With HISS, we obtain for Ni$_2$Sn$_4$Zn (space group #166) a DOS within ~0.2 eV of E$_F$ of 0.292 states/eV per atom. With DFT-PBEsol, we obtain for AsIn$_3$Te$_4$Zn (space group #1) (P1 order with 44% unlike pairs) a computed energy gap of 0.5 eV. Calculations on BeMnTe$_2$ (space group #122) with SevenNet-0 (machine-learned potential) yield a volume of 27 Å³ per atom. With GFN1-xTB (tight binding), we obtain for Ga3Al2P4Sb (space group R3m) (-0.75% biaxial strain in the (11-20) plane) a strain-induced change in total energy of 0.937 meV atom⁻¹ and an average in-plane stress (tensile positive) of -0.946 GPa. With DFT (r2SCAN), we obtain for ordered Hg$_{0.75}$Cd$_{0.25}$S (space group #215) (on the lattice of Pb3CdS4) a R at 589 nm of 32.34 %, a RI at 589 nm of 3.221, an extinction coefficient κ (λ = 589 nm) of 1.107, a RI at 193 nm of 1.858 and an extinction coefficient κ (λ = 193 nm) of 1.217. With HSE06+D3, we obtain for tungsten diselenide (WSe$_2$) (space group #187) a computed minimum direct band gap of 2.078 eV and a reciprocal of the direction-averaged inverse hole effective mass of 0.869 m_0. In the lab, WSe2 (2H, P63/mmc) shows a smallest direct gap of 1.73 eV. In the lab, WSe2 (monolayer, P63/mmc) shows a hole mass of 0.45 m_e (monolayer, temperature dependence of Shubnikov-de Haas oscillation amplitude). Calculations on MnCo3Ni12 (space group P4/mmm) with hybrid DFT (HSE06) yield a magnetic moment per atom of 1.2 Bohr magnetons per atom. Calculations on Br$_6$CrMgRb (space group #149) with DFT (r2SCAN) yield a formation energy of -1.6 eV per atom.